DFT results

BaCaF2Br2 (P4mm) by r2SCAN → formation energy -3.39 eV/atom
AgHg2BSe4 (I-4), -1.6% biaxial strain in the (001) plane by r2SCAN (remark: without LO-TO splitting) → highest zone-center phonon 541 cm-1
Cd3ZnS2Te2 (P3m1), at 6 GPa by PBEsol (remark: without LO-TO splitting) → highest zone-center phonon 341 cm-1
RuNi2Ge3 (P4/mmm) by MACE-MPA-0 (machine-learned potential) → volume 13.3 Å³/atom
Ti4SiC2As (P-6m2) by r2SCAN → formation energy -0.96 eV/atom
calcium stannate (R-3), -2% biaxial strain in the (0001) plane by HSE06 → calculated smallest direct gap 5.338 eV
Cd2AsI (I-42d) by PBEsol → bulk modulus 33 GPa
MoZnAl2 (I-4m2) by optPBE-vdW (remark: without LO-TO splitting) → highest zone-center phonon 342 cm-1
LiNbO3-type zinc metatitanate, -4.5% uniaxial strain along [0001], other dimensions held by r2SCAN → static dielectric constant 35.3 [measured: unstrained ZnTiO3 (ilmenite, R-3): static permittivity = 19 (ceramic, microwave, 10 GHz)]
MgTaIr2 (Fm-3m) by rev-vdW-DF2 → calculated band gap 0.00 eV
Ti2CuAl3 (R-3m), +0.75% biaxial strain in the (11-20) plane by PBEsol → density of states within about 0.2 eV of the Fermi level 0.946 states/eV per atom, spin polarisation near the Fermi level -5.57 %, largest spin moment on one atom 0.155 μB, energy relative to the unstrained cell 1.530 meV/atom, mean in-plane stress, positive in tension 2.190 GPa
Ta5NbN6 (P-6) by PET-OMAD-S (machine-learned potential) → lowest optical phonon at the zone centre (negative if imaginary) 152.2 cm⁻¹
Ge3CO8 (P1), on the lattice of Si3CO8 by PBEsol → mean distance to the nearest neighbour 1.594 Å, mean distance from the Ge site to its 4 nearest neighbours 1.758 Å
W4Si3Ge5 (Imm2) by PBEsol → longitudinal speed of sound in a polycrystal 6.124 km/s, transverse speed of sound in a polycrystal 3.824 km/s, elastic Debye temperature 516.4 K
Sr2Sc (R-3m) by r2SCAN → formation energy 0.36 eV/atom
In3Ga2AlP2As4 (P1) by PBEsol → Vickers hardness (empirical estimate) 5.215 GPa, longitudinal speed of sound in a polycrystal 4.750 km/s, transverse speed of sound in a polycrystal 2.638 km/s, elastic Debye temperature 301.9 K
BaPdNiAl (R3m) by PBEsol → lowest optical phonon at the zone centre (negative if imaginary) 58.96 cm⁻¹, resistivity from phonons at 300 K (in the basal plane) 17.86 μΩ cm, resistivity from phonons at 300 K (along c) 69.01 μΩ cm, electron-phonon coupling constant λ 0.390, electrons' mean free path at 300 K 6.381 nm
TaV2C3 (P4/nmm), on the lattice of TaNb2C3 by PBEsol → calculated band gap 0.00 eV
CuInW2O8 (C2/c) by r2SCAN+D3(BJ) → volume 11.5 Å³/atom [measured: volume = 11.68 Å³/atom (diffraction)]
LaPtGe3 (I4mm), -1.5% uniaxial strain along [001] by MGGAC → density of states within about 0.2 eV of the Fermi level 0.255 states/eV per atom
TiMoN (P4/mmm) by PET-OMat-S (machine-learned potential) → formation energy -0.92 eV/atom
Ti4InSiC2 (P-6m2) by PBEsol → resistivity at 300 K 20.3 μΩ cm
GaAl2Sb3 (Cmc21) by PET-MAD-S 1.6 (machine-learned potential) → volume 29.3 Å³/atom
Sn4SSe2Te (C2/m), on the lattice of Pb4SSe2Te by HISS → calculated smallest direct gap 0.278 eV